Compound; Symmetry; Method; Result; measured
Ba3B2Hf3O12; P-62m; SevenNet-0 (machine-learned potential); "elastic constant C44 31.23 GPa; Hill-averaged Poisson ratio 0.330; polycrystalline P-wave velocity 5.535 km s⁻¹; transverse acoustic velocity vT in polycrystalline form 2.788 km s⁻¹; θD from the mean sound velocity 381.2 K"; -
AlCd2AgSe4; I-42m, no. 121; PET-MAD-S 1.6 (machine-learned potential); "elastic constant C44 23.16 GPa; Hill-averaged Poisson ratio 0.355; polycrystalline P-wave velocity 3.728 km s⁻¹; transverse acoustic velocity vT in polycrystalline form 1.769 km s⁻¹; θD from the mean sound velocity 198.4 K"; -
InGa2AlSb4; I-4; PET-OMat-S (machine-learned potential); "elastic constant C44 32.20 GPa; Hill-averaged Poisson ratio 0.261; empirical-model Hv 3.805 GPa; polycrystalline P-wave velocity 3.929 km s⁻¹; transverse acoustic velocity vT in polycrystalline form 2.234 km s⁻¹; θD from the mean sound velocity 233.9 K"; -
Nb3V2N5; P-6m2, no. 187; PET-OMat-S (machine-learned potential); "elastic constant C44 184.3 GPa; Hill-averaged Poisson ratio 0.231; polycrystalline P-wave velocity 9.076 km s⁻¹; transverse acoustic velocity vT in polycrystalline form 5.371 km s⁻¹; θD from the mean sound velocity 817.6 K"; -
Cs2AsCl5; I4mm, no. 107; PET-MAD-S 1.6 (machine-learned potential); "elastic constant C44 7.81 GPa; Hill-averaged Poisson ratio 0.265; polycrystalline P-wave velocity 2.488 km s⁻¹; transverse acoustic velocity vT in polycrystalline form 1.408 km s⁻¹; θD from the mean sound velocity 143.0 K"; -
Ga2Ru; I4/mmm, no. 139; r2SCAN; "elastic constant C44 141.8 GPa; Hill-averaged Poisson ratio 0.255; polycrystalline P-wave velocity 5.823 km s⁻¹; transverse acoustic velocity vT in polycrystalline form 3.340 km s⁻¹; θD from the mean sound velocity 458.4 K"; Ga2Ru (orthorhombic TiSi2 type, Fddd): Debye temperature = 450 K (ceramic, from elastic constants, ultrasonic pulse echo)
AgCuSrBa; F-43m, no. 216; HSE06; "elastic constant C44 12.32 GPa; Hill-averaged Poisson ratio 0.269; polycrystalline P-wave velocity 2.813 km s⁻¹; transverse acoustic velocity vT in polycrystalline form 1.581 km s⁻¹; θD from the mean sound velocity 165.6 K"; -
ZnHgSe2; P-4m2, no. 115; PBEsol; "elastic constant C44 28.62 GPa; Hill-averaged Poisson ratio 0.345; polycrystalline P-wave velocity 3.496 km s⁻¹; transverse acoustic velocity vT in polycrystalline form 1.700 km s⁻¹; θD from the mean sound velocity 193.2 K"; -